Simulation summary

Formula, Space group, Case, Functional, Remark, Result, experiment
Na3Y4AgSe4S4, Cm, -, HSE06, -, calculated band gap with spin-orbit coupling 2.58 eV, -
ZrTiC, F-43m, -, r2SCAN, -, shear modulus 75 GPa; Young's modulus 189 GPa, -
PdTe3, P2/m, -, r²SCAN+rVV10, -, calculated band gap 0.0 eV, -
yttrium hafnium sulfide Y2HfS5, "C2/m, monoclinic", -, r2SCAN, -, density 4.15 g/cm³; energy above competing phases 43 meV/atom; cohesive energy 5.81 eV/atom, -
potassium lithium scandium telluride KLiSc2Te4, "R-3m, rhombohedral", -, r²SCAN+rVV10, -, shear modulus 23 GPa; Young's modulus 58 GPa, -
Ti30WMo6N39, P1, -, r2SCAN, -, volume 10 Å³/atom, -
beta-SnS, Cmcm, interstitial H, "r²SCAN+rVV10, against HSE06's band edges", -, formation energy of interstitial H⁺ at the valence-band top 1.21 eV, -
Cu2Al2SeS3, "C2, monoclinic", -, "the study of doping limits (r²SCAN, against HSE06's band edges)", -, n-type doping limit below the conduction-band bottom 1.32 eV; p-type doping limit above the valence-band top -0.10 eV, -
calcium bismuth oxide CaBi2O6, "P-31m, trigonal", (11-21) surface, r2SCAN, -, surface energy 0.8 J/m2, -
K3Ti2ON3, "Pnma, orthorhombic", -, r2SCAN, -, density 2.63 g/cm³; cohesive energy 4.58 eV/atom, -
nickel scandium oxide Ni9Sc2O12, "C2/m, monoclinic", -, r²SCAN+U, the magnetic order is undecided, net magnetic moment 0.3 μB/atom, -
Ni-Ir-Ga compound NiIr4Ga3, "I4/mmm, tetragonal", -, r2SCAN, -, density 15.91 g/cm³; energy above competing phases 4 meV/atom; cohesive energy 5.53 eV/atom; states at Fermi level 0.26 per eV per atom, -
HgAlPSe, "Pca2_1, orthorhombic", -, r²SCAN+rVV10, -, net magnetic moment 0.0 μB/atom, -
Nb-Cu-Hg compound NbCu2Hg6, "Immm, orthorhombic", -, r2SCAN, -, formation energy 0.2 eV/atom, -
Sr12Ga8Al6O32Te, "I-4, tetragonal", -, r2SCAN, -, volume 17 Å³/atom, -
Rh-In-Sn compound RhInSn2, "Cmce, orthorhombic", -, r2SCAN, -, bulk modulus 75 GPa, -
ScSn3, Cmcm, -, r2SCAN, -, density 6.73 g/cm³; energy above competing phases 27 meV/atom; states at Fermi level 0.38 per eV per atom, -
Li-Ni-Sn compound LiNi5Sn3, "P6_3/mcm, hexagonal", (10-10) surface, r2SCAN, "on the LiNiSn side of (10−10), with the saddle 0.86 eV below the gas", barrier to splitting gaseous CO2 in r2SCAN 0.00 eV, -
ScClF2(010), "Cmcm, orthorhombic", -, "DD-RSH-CAM, as a correction to r²SCAN+rVV10", -, ionisation energy by DD-RSH-CAM 10.61 eV; electron affinity by DD-RSH-CAM 2.54 eV, -
Ti-Os compound Ti2Os, "I4/mmm, tetragonal", (001) surface, r2SCAN, -, work function 4.0 eV, -
rubidium chromium selenide Rb2CrSe3, "C2/m, monoclinic", "(11-1) surface, slab: large", the study of adsorption in HSE06 (starting from r²SCAN+rVV10's structures), -, adsorption energy of H by HSE06 -0.15 eV, -
chromium tantalum nitride CrTaN2, "P6_3/mmc, hexagonal", -, r2SCAN, -, largest atomic moment 2.42 μB; magnetisation 0.00 T; size of the spin polarisation at Fermi level 0.00 %; lead of parallel spins over the best other order -33 meV per magnetic atom, -
fluorite-type nickel disilicide, -, -, r2SCAN, -, volume 13 Å³/atom, volume 13.17 Å³/atom (diffraction)
magnesium titanium oxide MgTiO2, "P6_3/mmc, hexagonal", -, r2SCAN, -, bulk modulus 209 GPa, -
LiBC (lithium borocarbide), "P-6m2, hexagonal", (0001) surface, r2SCAN, -, work function 1.9 eV, -
Ba24Ca24Mg23Si3P46, Cm, no spin, LAK, -, volume 27 Å³/atom, -
Ti9Si5Te2, "P2_1/c, monoclinic", -, r2SCAN, -, elongation of the equilibrium shape 1.02; flatness of the equilibrium shape 5.67, -
titanium nickel telluride TiNi5Te2, "I4/mmm, tetragonal", -, r2SCAN, -, density 7.43 g/cm³; energy above competing phases -5 meV/atom; cohesive energy 4.40 eV/atom; states at Fermi level 0.37 per eV per atom, -
scandium indium nitride Sc4InN5, "R-3m, rhombohedral", -, r²SCAN+rVV10, -, density 5.24 g/cm³; energy above competing phases 45 meV/atom; cohesive energy 6.14 eV/atom, -
Mg3B14C6N8, "P-3, trigonal", -, r²SCANh, -, net magnetic moment 0.0 μB/atom, -
potassium technetium oxide KTcO3, "Pm-3m, cubic", -, r2SCAN, -, calculated band gap 0.0 eV, -
Mg4Fe8(SO4)7(SeO4)F8, "P1, triclinic", -, r²SCAN+U, -, formation energy -2.0 eV/atom, -